Computed values

Calculations on Ge on the As site (GeAs) in trigonal Al3P2As (P3m1) (1 in 4) with PBE (remark: doubtful: the moment doesn't fit the electron count, so bands are partly filled on this k-mesh) yield a net spin moment of the cell of 0.556 μB and a largest spin moment on one atom of 0.093 μB.
Calculations on monoclinic Li2TaNbO6 (C2) with MACE-MPA-0+D3(BJ) (machine-learned potential) yield a volume of 12 Å³/atom.
Calculations on AuBe5-type ZrNi5 (F-43m) with PBEsol yield a largest spin moment on one atom of 0.203 μB.
With PBE+D3(BJ), we obtain for a neutral missing Bi atom (VBi) (next to 2 Se and 4 Te) in triclinic BiSbSeTe2 (P1) (30-atom cell) a mean outward shift of the defect site's first shell of neighbours of -0.091 Å and a largest shift of a host atom of 0.363 Å.
With LDA, we obtain for rhombohedral In2Ga2AlP5 (R3m) (remark: doubtful: it includes the strain energy of another functional's geometry) a formation energy of -0.3 eV/atom.
Experiment gives bulk AlCu (body-centered orthorhombic) a band gap of 0 eV (metallic, no gap). With r2SCAN, we obtain for a monoclinic AlCu(100) slab (C2/m) (7.6 Å film) a calculated band gap of 0.0 eV.
Calculations on a tetragonal IrPtCoAl3(110) slab (P4mm) (8.1 Å film) with PBEsol yield a work function of 5.0 eV.
With PBE, we obtain for the (110) surface of Ti2CN (P4/mmm) (6.4 Å film) a density of states within about 0.2 eV of the Fermi level of 0.320 states/eV per atom.
Experiment gives undoped In3PAs2 (alloy, F-43m) a band gap of 0.7 eV (0 K, transmission edge and photoluminescence). With PBE0, we obtain for a neutral P-on-As antisite defect (PAs) (site 1 of 2) in trigonal In3PAs2 (P3m1) (24-atom cell) a calculated widest gap near the Fermi level of 1.131 eV and a calculated gap between filled and empty levels of 1.131 eV.
Calculations on Ta on the Zr site (TaZr) in trigonal Zr2TiN3 (P-3m1) (1 in 8) with PBEsol yield a lattice constant a of 3.133 Å, a lattice constant c of 7.656 Å, a mean distance from the doped site to its 6 nearest neighbours of 2.201 Å and a change in volume per atom of -1.118 %.
Experiment gives BiTeCl (P63mc) a band gap of 0.77 eV (an absorption edge that doping may raise slightly, at 5 K, by infrared transmission, on thin flakes). With HSEsol, we obtain for hexagonal bismuth tellurium chloride (P63mc) a calculated band gap of 1.7 eV.
With PBE+D3, we obtain for cubic NaLiS (F-43m) a longitudinal speed of sound in a polycrystal of 5.679 km/s, a transverse speed of sound in a polycrystal of 3.065 km/s and an elastic Debye temperature of 380.7 K.
Experimentally, BN (cubic, F-43m) has an electron affinity of -0.3 eV. Calculations on an ultrathin sheet of hexagonal boron nitride (P-6m2) (1 layer) with r2SCAN+rVV10 yield an electron affinity of 0.9 eV.
With RPBE, we obtain for La on the Sr site (LaSr) in orthorhombic SrGaAlTe4 (I222) (1 in 4) (remark: doubtful: it includes the strain energy of another functional's geometry) a substitution energy of 0.9 eV.
Calculations on CoNiIn2 (P4/mmm) with LDA yield a volume of 14 Å³/atom.
With r2SCAN+rVV10, we obtain for an ultrathin sheet of monoclinic ZrPtS2Se2 (Pm) (4 layers) (remark: doubtful) an ionization energy of 5.4 eV.
With PBE+D3(BJ), we obtain for trigonal Pt3Se4Te2 (P3m1) a formation energy of -0.4 eV/atom.
Calculations on V substituting for Ti (site 1 of 2) in HfWTi2O8 (Pmm2) (1 in 4) with WC (remark: doubtful: it includes the strain energy of another functional's geometry) yield a substitution energy of 2.9 eV.
Calculations on an orthorhombic ZrGeSi(110) slab (F222) (8.9 Å film) with PBE yield a work function of 3.9 eV.
Calculations on Pt2STe3 (P3m1) with LDA yield a calculated band gap of 0.0 eV.
With PBEsol, we obtain for hexagonal Cu12AlZnBi2 (P-6m2) a lattice constant a of 5.493 Å and a lattice constant c of 8.383 Å.
Calculations on a monoclinic BiSb3Se3Te3(010) slab (Cm) (8.3 Å film) with PET-OMat-S (machine-learned potential) yield a surface energy of 0.2 J/m2.
With r2SCAN, we obtain for the (010) surface of ZrTiSi2 (Pmc21) (10.3 Å film) a surface energy of 2.4 J/m2.
With PBE, we obtain for an orthorhombic Nb2TiC3(010) slab (Immm) (8.9 Å film) a work function of 3.7 eV.